Calculated properties

Compound & Symmetry & System & Method & Result & expt. \\
\hline
zinc-blende mercuric telluride & - & at 6 gigapascals & DFT (r2SCAN) & a 6.336 angstrom; calculated density 8.571 g/cm³; mean NN distance 2.743 angstrom; distance from mercury to the closest atom in its first coordination shell 2.743 angstrom; longest Hg bond length in the first coordination shell 2.743 angstrom; relative volume change -10.64 % & HgTe (coloradoite, F-43m) at ambient pressure: density = 8.09 g/cm³ (given as specific gravity of mineral); HgTe (zincblende, F-43m) at ambient pressure: a = 6.43 Å (298 K) \\
MgZn2S3 & I-4m2 & - & DFT (PBEsol) & a 3.849 angstrom; c-axis lattice parameter 16.44 angstrom; calculated density 3.425 g/cm³; mean NN distance 2.348 angstrom & - \\
PdIn & Pm$\bar{3}$m & - & DFT (PBEsol) & a 3.247 angstrom; calculated density 10.74 g/cm³; mean NN distance 2.812 angstrom & a = 3.249 Å (B2) \\
IrCu & P4/mmm & - & DFT (PBEsol) & a 2.657 angstrom; c-axis lattice parameter 3.647 angstrom; calculated density 16.50 g/cm³; mean NN distance 2.618 angstrom & - \\
InGaN2 & R3m & -1.5% uniaxial strain along [0001] & DFT (PBEsol) & a 3.360 angstrom; c-axis lattice parameter 16.28 angstrom; calculated density 6.654 g/cm³; mean NN distance 1.985 angstrom; distance from gallium to the closest atom in its first coordination shell 1.911 angstrom; longest Ga bond length in the first coordination shell 2.022 angstrom & - \\
GaBP$_{2}$ & R3m & +1.5% uniaxial deformation along [11$\bar{2}$0] & DFT (PBEsol) & a 3.512 angstrom; c-axis lattice parameter 17.55 angstrom; calculated density 3.752 g/cm³; mean NN distance 2.067 angstrom; distance from boron to the closest atom in its first coordination shell 1.955 angstrom; longest B bond length in the first coordination shell 2.132 angstrom & - \\
2H-tin(IV) sulfide & P$\bar{3}$m1 & +0.5% isotropic strain within the (0001) plane & PBE+D3(BJ) & a 3.691 angstrom; c-axis lattice parameter 5.765 angstrom; calculated density 4.463 g/cm³; mean NN distance 2.591 angstrom; distance from sulfur to the closest atom in its first coordination shell 2.591 angstrom; longest S bond length in the first coordination shell 2.591 angstrom & unstrained SnS2 (P-3m1): density = 4.5 g/cm³ (288 to 298 K); unstrained SnS2 (trigonal, P-3m1): a = 3.64, c = 5.87 Å \\
C54 titanium disilicide & - & +1.5% uniaxial deformation along [010] & DFT (PBEsol) & a 4.753 angstrom; cell parameter along the b axis 8.300 angstrom; c-axis lattice parameter 8.498 angstrom; calculated density 4.123 g/cm³; mean NN distance 2.524 angstrom; distance from silicon to the closest atom in its first coordination shell 2.517 angstrom & TiSi2 (Fddd): a = 4.8, b = 8.268, c = 8.552 Å (diffraction, on the paper's own axes); unstrained TiSi2 (Fddd): density = 4.1 g/cm³ \\
zinc-blende GaAs & F-43m & -3% biaxial strain in the (111) plane & DFT (PBEsol) & a 5.607 angstrom; calculated density 5.457 g/cm³; mean NN distance 2.419 angstrom; distance from gallium to the closest atom in its first coordination shell 2.419 angstrom; longest Ga bond length in the first coordination shell 2.457 angstrom; ε$_{⊥}$ (normal to the (111) plane) 1.580 % & GaAs (F-43m): a = 5.65 Å (unstrained); unstrained GaAs (cubic, F-43m): density = 5.32 g/cm³ (298 K) \\
LiCu$_{2}$Si & Fm$\bar{3}$m & - & DFT (PBEsol) & a 5.687 angstrom; calculated density 5.854 g/cm³; mean NN distance 2.463 angstrom & a = 5.776 Å (diffraction) \\
ordered ZnS$_{0.5}$Te$_{0.5}$ & P3m1 & +1% isotropic strain within the (0001) plane & DFT (PBEsol) & a 4.076 angstrom; c-axis lattice parameter 6.606 angstrom; calculated density 5.073 g/cm³; mean NN distance 2.408 angstrom; distance from tellurium to the closest atom in its first coordination shell 2.571 angstrom; longest Te bond length in the first coordination shell 2.631 angstrom & - \\
CaF2-type nickel disilicide & - & at 8 gigapascals & DFT (PBEsol) & a 5.308 angstrom; calculated density 5.101 g/cm³; mean NN distance 2.298 angstrom; distance from nickel to the closest atom in its first coordination shell 2.298 angstrom; longest Ni bond length in the first coordination shell 2.298 angstrom; relative volume change -4.433 % & NiSi2 (CaF2 type, Fm-3m) at ambient pressure: a = 5.393 Å; NiSi2 (cubic, Fm-3m) at ambient pressure: density = 4.83 g/cm³ (298 K) \\
spinel sodium molybdate & - & - & DFT (PBEsol) & a 9.090 angstrom; calculated density 3.643 g/cm³; mean NN distance 1.951 angstrom & a = 9.12 Å (spinel), density = 3.6 g/cm³ (cubic, H1_1 type) \\
B1 lithium hydride & - & - & DFT (PBEsol) & a 3.974 angstrom; calculated density 0.841 g/cm³; mean NN distance 1.987 angstrom; average nearest-neighbor distance around Li (CN = 6) 1.987 angstrom & a = 4.08 Å (NaCl type, 298 K), density = 0.772 g/cm³ \\
ScAgSe$_{2}$ & P$\bar{3}$m1 & - & DFT (PBEsol) & a 3.857 angstrom; c-axis lattice parameter 6.462 angstrom; calculated density 6.200 g/cm³; mean NN distance 2.729 angstrom; distance from scandium to the closest atom in its first coordination shell 2.706 angstrom; longest Sc bond length in the first coordination shell 2.706 angstrom & ScAgSe2 (orthorhombic, AgErSe2 type, P212121): density = 5.33 g/cm³ (X-ray density) \\
antifluorite dipotassium sulfide & - & at 1.5 gigapascals & DFT (PBEsol) & a 7.158 angstrom; calculated density 1.996 g/cm³; mean NN distance 3.100 angstrom; distance from potassium to the closest atom in its first coordination shell 3.100 angstrom; longest K bond length in the first coordination shell 3.100 angstrom; relative volume change -6.128 % & K2S (Fm-3m) at ambient pressure: density = 1.74 g/cm³; K2S (fluorite, Fm-3m) at ambient pressure: a = 7.39 Å (X-ray diffraction) \\
D022 titanium trialuminide & - & - & DFT (PBEsol) & a 3.815 angstrom; c-axis lattice parameter 8.556 angstrom; calculated density 3.436 g/cm³; mean NN distance 2.698 angstrom & a = 3.85, c = 8.6 Å (TiAl3 type (DO22)), density = 3.3 g/cm³ \\
α-germanium monotelluride & - & +2% isotropic strain within the (0001) plane & DFT (r2SCAN) & a 4.271 angstrom; c-axis lattice parameter 10.81 angstrom; calculated density 5.842 g/cm³; mean NN distance 2.844 angstrom; distance from germanium to the closest atom in its first coordination shell 2.844 angstrom; longest Ge bond length in the first coordination shell 3.295 angstrom & unstrained GeTe (R3m): a = 4.16, c = 10.677 Å (powder XRD), density = 6.14 g/cm³ \\
cubic barium fluoride & - & at 12 gigapascals & DFT (PBEsol) & a 5.856 angstrom; calculated density 5.800 g/cm³; mean NN distance 2.536 angstrom; distance from barium to the closest atom in its first coordination shell 2.536 angstrom; longest Ba bond length in the first coordination shell 2.536 angstrom; relative volume change -12.87 % & BaF2 (Fm-3m) at ambient pressure: a = 6.2 Å, density = 4.887 g/cm³ \\
B2AsSb & P-4m2 & at 12 GPa & DFT (PBEsol) & a 3.436 angstrom; c-axis lattice parameter 4.887 angstrom; calculated density 6.282 g/cm³; mean NN distance 2.080 angstrom; distance from antimony to the closest atom in its first coordination shell 2.171 angstrom; longest Sb bond length in the first coordination shell 2.171 angstrom & - \\
half-Heusler lithium zinc arsenide & - & - & DFT (PBEsol) & a 5.882 angstrom; calculated density 4.805 g/cm³; mean NN distance 2.547 angstrom; average nearest-neighbor distance around Zn (CN = 4) 2.547 angstrom & a = 5.94 Å (C1), density = 4.58 g/cm³ (zincblende) \\
BeZnS$_{2}$ & P3m1 & +1.5% isotropic strain within the (0001) plane & DFT (PBEsol) & a 3.648 angstrom; c-axis lattice parameter 5.912 angstrom; calculated density 3.376 g/cm³; mean NN distance 2.166 angstrom; distance from zinc to the closest atom in its first coordination shell 2.284 angstrom; longest Zn bond length in the first coordination shell 2.307 angstrom & - \\
antifluorite lithium selenide & - & at 2 gigapascals & DFT (PBEsol) & a 5.877 angstrom; calculated density 3.038 g/cm³; mean NN distance 2.545 angstrom; distance from lithium to the closest atom in its first coordination shell 2.545 angstrom; longest Li bond length in the first coordination shell 2.545 angstrom; relative volume change -4.956 % & Li2Se (Fm-3m) at ambient pressure: density = 2.91 g/cm³; Li2Se (antifluorite, Fm-3m) at ambient pressure: a = 6.005 Å \\
HfTa2C3 & I4/mmm & - & DFT (PBEsol) & a 3.177 angstrom; c-axis lattice parameter 13.46 angstrom; calculated density 14.09 g/cm³; mean NN distance 2.228 angstrom & - \\
InAlNSb & R3m & - & DFT (r2SCAN) & a 3.911 angstrom; c-axis lattice parameter 19.56 angstrom; calculated density 5.337 g/cm³; mean NN distance 2.156 angstrom & - \\
sodium indate (NaInO$_{2}$) & R$\bar{3}$m & +1.2% isotropic strain within the (0001) plane & DFT (PBEsol) & a 3.278 angstrom; c-axis lattice parameter 16.27 angstrom; calculated density 5.588 g/cm³; mean NN distance 2.274 angstrom; distance from oxygen to the closest atom in its first coordination shell 2.215 angstrom; longest O bond length in the first coordination shell 2.453 angstrom & unstrained NaInO2 (rhombohedral delafossite, R-3m): a = 3.235 Å (hexagonal setting) \\
cubic perovskite CsCaF3 & Pm-3m & - & DFT (r2SCAN) & a 4.526 angstrom; calculated density 4.119 g/cm³; mean NN distance 2.450 angstrom & a = 4.522 Å (perovskite, cubic or pseudocubic cell) \\
antifluorite Li2S & Fm-3m & - & DFT (PBEsol) & a 5.655 angstrom; calculated density 1.687 g/cm³; mean NN distance 2.449 angstrom; distance from sulfur to the closest atom in its first coordination shell 2.449 angstrom; longest S bond length in the first coordination shell 2.449 angstrom & a = 5.719 Å (fluorite), density = 1.66 g/cm³ \\
shandite Ni$_{3}$Sn$_{2}$S$_{2}$ & - & at 2.5 gigapascals & DFT (PBEsol) & a 5.364 angstrom; c-axis lattice parameter 12.97 angstrom; calculated density 7.364 g/cm³; mean NN distance 2.306 angstrom; distance from nickel to the closest atom in its first coordination shell 2.160 angstrom; longest Ni bond length in the first coordination shell 2.160 angstrom & Ni3Sn2S2 (R-3m) at ambient pressure: a = 5.464, c = 13.196 Å (diffraction); Ni3Sn2S2 (rhombohedral, R-3m) at ambient pressure: density = 6.97 g/cm³ (calculated from X-ray cell) \\
TaRuCo$_{2}$ & P4/mmm & - & DFT (PBEsol) & a 3.698 angstrom; c-axis lattice parameter 3.662 angstrom; calculated density 13.26 g/cm³; mean NN distance 2.602 angstrom & - \\
WMoN & I4$_{1}$md & - & DFT (PBEsol) & a 4.233 angstrom; c-axis lattice parameter 7.917 angstrom; calculated density 13.76 g/cm³; mean NN distance 2.085 angstrom & - \\
CrB-type calcium monosilicide & - & - & DFT (PBEsol) & a 4.481 angstrom; cell parameter along the b axis 10.65 angstrom; c-axis lattice parameter 3.866 angstrom; calculated density 2.453 g/cm³; mean NN distance 2.742 angstrom & a = 4.59, b = 10.795, c = 3.91 Å (diffraction, on the paper's own axes), density = 2.39 g/cm³ (orthorhombic, 298 K) \\